DFT results

Calculations on RbFe2F6 (P42/mmc) (transition: Néel) with r2SCAN+U fit to orders, Monte Carlo yield a Néel temperature by the fit to orders of 211 K. In the lab, RbFe2F6 (Pnma) shows a Néel temperature of 16 K (from the magnetic susceptibility, on a powder).